DFT results

Q: What does PBEsol give for tetragonal KInTe2 [I4/mcm, tetragonal]?
A: The a-axis lattice constant is 8.554 angstrom and the lattice parameter c is 7.271 angstrom.
Experiment gives it a = 8.598, c = 7.312 Å (296 K, diffraction).

Q: What does r2SCAN give for Ga2Al2N2AsP [P2]?
A: The a-axis lattice constant is 4.983 angstrom, the b is 4.987 angstrom and the lattice parameter c is 5.018 angstrom.

Q: What does PBEsol give for MoWO6 [P4mm]?
A: The a-axis lattice constant is 5.304 angstrom and the lattice parameter c is 3.963 angstrom.

Task: estimate the PBE result for ε-iron monosilicide [P213, cubic].
Answer: a-axis lattice constant 4.464 angstrom, calculated density 6.267 g/cc, average nearest-neighbor distance ⟨dNN⟩ 2.286 angstrom and closest atom–atom distance 2.286 angstrom
Experiment gives it a = 4.48 Å (fersilicite) and a density of 6.1 g/cm³ (cubic, 298 K).

Task: estimate the r2SCAN result for monoclinic In5P2AsSb2 [Cm, monoclinic].
Answer: a-axis lattice constant 7.601 angstrom, b 4.388 angstrom and lattice parameter c 18.15 angstrom

Q: What does r2SCAN give for tetragonal Ti2RuCu [P4/mmm, tetragonal]?
A: The a-axis lattice constant is 3.078 angstrom, the lattice parameter c is 6.073 angstrom, the calculated density is 7.515 g/cc, the average nearest-neighbor distance ⟨dNN⟩ is 2.653 angstrom and the closest atom–atom distance is 2.651 angstrom.

Q: What does PBEsol give for monoclinic Ag3In4Bi [Pm, monoclinic]?
A: The a-axis lattice constant is 5.746 angstrom, the b is 4.509 angstrom, the lattice parameter c is 7.098 angstrom, the calculated density is 8.963 g/cc, the average nearest-neighbor distance ⟨dNN⟩ is 2.868 angstrom and the average bond length from Bi to its 5 closest atoms is 3.052 angstrom.

Task: estimate the PBE+D3(BJ) result for a Sn-on-In substitution (site 3 of 3) in trigonal Ag7In3 [P3m1, trigonal] (dopant: Sn, 11.1%).
Answer: a-axis lattice constant 3.008 angstrom, lattice parameter c 24.56 angstrom, mean dopant-site bond length (CN = 9) 3.005 angstrom and volumetric strain based on volume per atom 0.527 %

Q: What does PBEsol give for rhombohedral PtCu4 [R-3m, rhombohedral]?
A: The a-axis lattice constant is 2.624 angstrom, the lattice parameter c is 30.87 angstrom, the calculated density is 12.15 g/cc, the average nearest-neighbor distance ⟨dNN⟩ is 2.518 angstrom and the closest atom–atom distance is 2.491 angstrom.

Q: What does r2SCAN give for monoclinic TiVSi4 [P21/m, monoclinic]?
A: The a-axis lattice constant is 6.812 angstrom, the b is 3.551 angstrom, the lattice parameter c is 6.930 angstrom and the angle β between the conventional lattice vectors a and c is 104.7 °.

Task: estimate the PBEsol result for a Hf-on-Y substitution in hexagonal Laves phase YOs2 (1 of 12 replaced).
Answer: a-axis lattice constant 5.242 angstrom, lattice parameter c 8.785 angstrom, mean dopant-site bond length (CN = 16) 3.103 angstrom and volumetric strain based on volume per atom -0.570 %

Q: What does PBE give for tetragonal Co3Pt2Ni2 [I4/mmm, tetragonal]?
A: The a-axis lattice constant is 2.652 angstrom and the lattice parameter c is 24.69 angstrom.

Task: estimate the PBEsol result for an O-on-H substitution in hexagonal LaH2F [P6/mmm, hexagonal] (dopant: O, 6.25%).
Answer: a-axis lattice constant 4.155 angstrom, lattice parameter c 4.613 angstrom, mean dopant-site bond length (CN = 6) 2.389 angstrom and volumetric strain based on volume per atom 0.886 %

Q: What does PBE give for a Ga-on-Sn substitution (site 2 of 2) in orthorhombic ordered Sn0.75Ge0.25O2 [Immm, orthorhombic] (1 of 6 replaced)?
A: The a-axis lattice constant is 6.287 angstrom, the b is 6.665 angstrom, the lattice parameter c is 6.697 angstrom, the mean dopant-site bond length (CN = 6) is 2.028 angstrom and the volumetric strain based on volume per atom is -1.751 %.

Task: estimate the PBEsol result for a Zn-on-Co substitution (next to 8 Co and 4 Mn) in tetragonal MnCo6Pt [P4/mmm, tetragonal] (dopant: Zn, 16.7%) (remark: doubtful).
Answer: a-axis lattice constant 3.610 angstrom, lattice parameter c 7.074 angstrom, mean dopant-site bond length (CN = 12) 2.535 angstrom and volumetric strain based on volume per atom 5.423 %

Task: estimate the PBE result for I substituting for Te in Zn4TeS3 [P-43m] (1 in 4).
Answer: a-axis lattice constant 5.651 angstrom, mean dopant-site bond length (CN = 4) 2.805 angstrom and volumetric strain based on volume per atom 1.113 %

Task: estimate the r2SCAN result for a Ga-on-Cd substitution in rhombohedral CdSnF6 [R-3, rhombohedral] (1 of 4 replaced) (remark: doubtful).
Answer: a-axis lattice constant 5.204 angstrom, lattice parameter c 14.79 angstrom, mean dopant-site bond length (CN = 6) 1.942 angstrom and volumetric strain based on volume per atom -2.393 %

Q: What does PBEsol give for a P-on-Se substitution in tetragonal zirconium silicon selenide (ZrSiSe) [P4/nmm, tetragonal] (1 of 8 replaced)?
A: The a-axis lattice constant is 3.593 angstrom, the lattice parameter c is 8.265 angstrom, the mean dopant-site bond length (CN = 4) is 2.660 angstrom and the volumetric strain based on volume per atom is -0.935 %.

Q: What does r2SCAN give for Cu substituting for Hg (next to 3 Se and 1 Te) in Hg2SeTe [R3m] (1 in 14)?
A: The a-axis lattice constant is 4.456 angstrom, the lattice parameter c is 22.05 angstrom, the mean dopant-site bond length (CN = 4) is 2.482 angstrom and the volumetric strain based on volume per atom is -3.093 %.

Task: estimate the PBEsol result for S substituting for P in Y2PCl3 [P4/mmm] (1 in 4).
Answer: a-axis lattice constant 5.456 angstrom, lattice parameter c 5.228 angstrom, mean dopant-site bond length (CN = 4) 2.769 angstrom and volumetric strain based on volume per atom -0.608 %

Q: What does r²SCAN+D3(BJ) give for orthorhombic CuBiSCl2 [Cmcm, orthorhombic]?
A: The a-axis lattice constant is 4.010 angstrom, the b is 12.55 angstrom and the lattice parameter c is 8.473 angstrom.
As measured, it has a = 3.978, b = 12.763, c = 8.604 Å (orthorhombic Cmcm, precession-assisted 3D electron diffraction, on the paper's own axes).

Q: What does r2SCAN give for a N-on-C substitution (next to 3 Nb and 1 Si) in trigonal NbSiC2 [P3m1, trigonal] (dopant: N, 6.25%)?
A: The a-axis lattice constant is 3.210 angstrom, the lattice parameter c is 10.94 angstrom, the mean dopant-site bond length (CN = 4) is 2.006 angstrom and the volumetric strain based on volume per atom is -0.740 %.

Task: estimate the PBEsol result for Hf substituting for Nb (14-fold site) in TiNb2Mo4 [Cm] (1 in 8).
Answer: a-axis lattice constant 4.523 angstrom, b 3.169 angstrom, lattice parameter c 15.87 angstrom, mean dopant-site bond length (CN = 14) 2.992 angstrom and volumetric strain based on volume per atom 0.688 %

Task: estimate the r2SCAN result for an I-on-S substitution in hexagonal TaSnS2 [P63/mmc, hexagonal] (1 of 16 replaced).
Answer: a-axis lattice constant 3.337 angstrom, lattice parameter c 17.93 angstrom, mean dopant-site bond length (CN = 3) 2.784 angstrom and volumetric strain based on volume per atom 2.598 %